Computed values

PBEsol gives AuH₂NaO₂ [No. 6] (remark: doubtful) a cell parameter a of 3.154 Å. PBEsol gives CTi₂ [No. 166] a cell parameter a of 3.053 Å, a length of lattice vector c of 14.32 Å, a calculated density of 4.645 g/cc and an average nearest-neighbor distance ⟨d_NN⟩ of 2.095 Å. PBE gives Ba2TiSnO6 [P4/mmm] (-1.5% biaxial strain in the (001) plane) a cell parameter a of 5.716 Å, a length of lattice vector c of 4.171 Å, a calculated density of 6.546 g/cc, an average nearest-neighbor distance ⟨d_NN⟩ of 2.179 Å, a minimum distance from Sn to its nearest neighbors of 2.077 Å and a maximum first-shell bond length around tin of 2.086 Å. PBEsol gives In₂NSb [No. 8] (uniaxially strained by -3.6% along [100]) a cell parameter a of 12.72 Å, a b-axis length of 3.945 Å, a length of lattice vector c of 7.380 Å, a calculated density of 6.643 g/cc, an average nearest-neighbor distance ⟨d_NN⟩ of 2.320 Å and a minimum distance from N to its nearest neighbors of 2.150 Å. PBE gives B₂Co₃Sc [No. 191] (under biaxial strain of +1.5% in the (112̄0) plane) a cell parameter a of 4.942 Å, a length of lattice vector c of 3.001 Å, a calculated density of 6.448 g/cc, an average nearest-neighbor distance ⟨d_NN⟩ of 2.188 Å, a minimum distance from Co to its nearest neighbors of 2.061 Å and a maximum first-shell bond length around cobalt of 2.072 Å. Measurements on unstrained B2Co3Sc (P6/mmm) find a = 4.864 Å (298 K). PBEsol gives As₂BaGa₂ [No. 14] (under biaxial strain of -1.5% in the (010) plane) a cell parameter a of 7.338 Å, a b-axis length of 9.995 Å, a length of lattice vector c of 7.523 Å, a calculated density of 5.694 g/cc, an average nearest-neighbor distance ⟨d_NN⟩ of 2.647 Å and a minimum distance from As to its nearest neighbors of 2.495 Å. In the lab, As2BaGa2 (P21/c) shows a = 7.495 Å (single crystal, single-crystal X-ray diffraction, on the paper's own axes). In the lab, unstrained As2BaGa2 (phase not stated) shows a density of 5.53 g/cm³ (200 K, calculated from X-ray cell). PBEsol gives Ag₃Ba₂LuO₆ [No. 123] a cell parameter a of 4.011 Å, a length of lattice vector c of 12.32 Å, a calculated density of 7.279 g/cc and an average nearest-neighbor distance ⟨d_NN⟩ of 2.197 Å. PBEsol gives Ba₃Mn₂O₈ [No. 166] (uniaxially strained by +1% along [0001]) a cell parameter a of 5.640 Å, a length of lattice vector c of 21.46 Å, a calculated density of 5.476 g/cc, an average nearest-neighbor distance ⟨d_NN⟩ of 1.911 Å, a minimum distance from Mn to its nearest neighbors of 1.677 Å and a maximum first-shell bond length around manganese of 1.698 Å. Measurements on unstrained Ba3Mn2O8 (R-3m) find a density of 5.25 g/cm³. Measurements on unstrained Ba3Mn2O8 (R-3m) find a = 5.711, c = 21.444 Å (295 K, diffraction). PBE+U predicts that CrF₆LiMg [No. 150] has a cell parameter a of 8.655 Å and a length of lattice vector c of 4.628 Å. PBE predicts that CoGe₂Ni [No. 31] has a cell parameter a of 3.406 Å, a b-axis length of 5.318 Å, a length of lattice vector c of 5.954 Å, a calculated density of 8.097 g/cc, an average nearest-neighbor distance ⟨d_NN⟩ of 2.343 Å and a minimum distance from Ni to its nearest neighbors of 2.331 Å. r2SCAN predicts that an isolated sheet of ordered Sn₀.₅Ge₀.₅SSe (uniaxially strained by +1% along a shortest lattice vector) has a cell parameter a of 3.671 Å, a b-axis length of 6.280 Å, an average nearest-neighbor distance ⟨d_NN⟩ of 2.520 Å, a vertical distance between the top and bottom atoms of 3.155 Å, a minimum distance from Ge to its nearest neighbors of 2.493 Å and a maximum first-shell bond length around germanium of 2.542 Å. r2SCAN+rVV10 predicts that PbSnSSe [P-6m2] (at 0.5 GPa) has a cell parameter a of 3.835 Å, a length of lattice vector c of 21.57 Å, a calculated density of 5.282 g/cc, an average nearest-neighbor distance ⟨d_NN⟩ of 2.684 Å, a minimum distance from Sn to its nearest neighbors of 2.710 Å and a maximum first-shell bond length around tin of 2.710 Å. PBEsol predicts that ZrHfO4 [P4/mmm] (at 10 GPa) has a cell parameter a of 3.531 Å, a length of lattice vector c of 4.994 Å, a calculated density of 8.898 g/cc, an average nearest-neighbor distance ⟨d_NN⟩ of 2.160 Å, a minimum distance from Zr to its nearest neighbors of 2.166 Å and a maximum first-shell bond length around zirconium of 2.166 Å. PBE gives PbZnSSe [P3m1] a cell parameter a of 4.132 Å, a length of lattice vector c of 23.60 Å, a calculated density of 5.476 g/cc, an average nearest-neighbor distance ⟨d_NN⟩ of 2.571 Å, a minimum distance from S to its nearest neighbors of 2.439 Å and a maximum first-shell bond length around sulfur of 3.123 Å. PBEsol gives Cr2WMoN4 [P3m1] (remark: doubtful) a cell parameter a of 2.773 Å, a length of lattice vector c of 21.54 Å, a calculated density of 10.18 g/cc, an average nearest-neighbor distance ⟨d_NN⟩ of 2.065 Å, a minimum distance from Mo to its nearest neighbors of 2.143 Å and a maximum first-shell bond length around molybdenum of 2.217 Å. PBEsol predicts that ordered W₀.₇₅Mo₀.₂₅O₃ [No. 99] (under biaxial strain of -0.75% in the (001) plane) has a cell parameter a of 5.281 Å, a length of lattice vector c of 7.932 Å, a calculated density of 6.302 g/cc, an average nearest-neighbor distance ⟨d_NN⟩ of 1.818 Å, a minimum distance from Mo to its nearest neighbors of 1.729 Å and a maximum first-shell bond length around molybdenum of 1.883 Å. PBEsol predicts that NbNi3 [Pmmn] (+1.5% biaxial strain in the (001) plane) has a cell parameter a of 4.257 Å, a b-axis length of 5.118 Å, a length of lattice vector c of 4.435 Å, a calculated density of 9.245 g/cc, an average nearest-neighbor distance ⟨d_NN⟩ of 2.494 Å and a minimum distance from Ni to its nearest neighbors of 2.482 Å. In the lab, NbNi3 (Pmmn) shows a = 4.26, b = 5.116, c = 4.565 Å (diffraction, on the paper's own axes). PBEsol predicts that CoGe₄Ni₂Ru [No. 6] (uniaxially strained by -1.2% along [010]) has a cell parameter a of 5.582 Å, a b-axis length of 3.136 Å, a length of lattice vector c of 6.100 Å, a calculated density of 8.834 g/cc, an average nearest-neighbor distance ⟨d_NN⟩ of 2.357 Å and a minimum distance from Co to its nearest neighbors of 2.357 Å. PBEsol gives Ca₂Cl₇Rb₃ [No. 139] (under biaxial strain of +2% in the (110) plane) a cell parameter a of 5.319 Å, a length of lattice vector c of 27.32 Å, a calculated density of 2.513 g/cc, an average nearest-neighbor distance ⟨d_NN⟩ of 2.855 Å, a minimum distance from Rb to its nearest neighbors of 3.258 Å and a maximum first-shell bond length around rubidium of 3.852 Å. PBEsol gives CMo₂N₂Ta [No. 8] (under biaxial strain of +1.6% in the (100) plane) a cell parameter a of 7.524 Å, a b-axis length of 2.945 Å, a length of lattice vector c of 5.831 Å, a calculated density of 10.88 g/cc, an average nearest-neighbor distance ⟨d_NN⟩ of 2.182 Å and a minimum distance from C to its nearest neighbors of 2.178 Å. PBEsol gives an isolated sheet of Bi₂GeTe₄ a cell parameter a of 4.263 Å, an average nearest-neighbor distance ⟨d_NN⟩ of 3.001 Å and a vertical distance between the top and bottom atoms of 11.13 Å. PBEsol gives AlLa₂O₆Ru [No. 87] a cell parameter a of 5.412 Å, a length of lattice vector c of 7.809 Å, a calculated density of 7.286 g/cc and an average nearest-neighbor distance ⟨d_NN⟩ of 2.015 Å. LDA gives AgNaSe [No. 129] (under biaxial strain of +1.5% in the (001) plane) a cell parameter a of 4.193 Å, a length of lattice vector c of 6.996 Å, a calculated density of 5.667 g/cc, an average nearest-neighbor distance ⟨d_NN⟩ of 2.781 Å, a minimum distance from Ag to its nearest neighbors of 2.725 Å and a maximum first-shell bond length around silver of 3.159 Å. PBEsol predicts that an isolated sheet of GeSe₆Sn₂ has a cell parameter a of 6.460 Å, an average nearest-neighbor distance ⟨d_NN⟩ of 2.601 Å, a vertical distance between the top and bottom atoms of 3.115 Å, a minimum distance from Sn to its nearest neighbors of 2.703 Å and a maximum first-shell bond length around tin of 2.703 Å.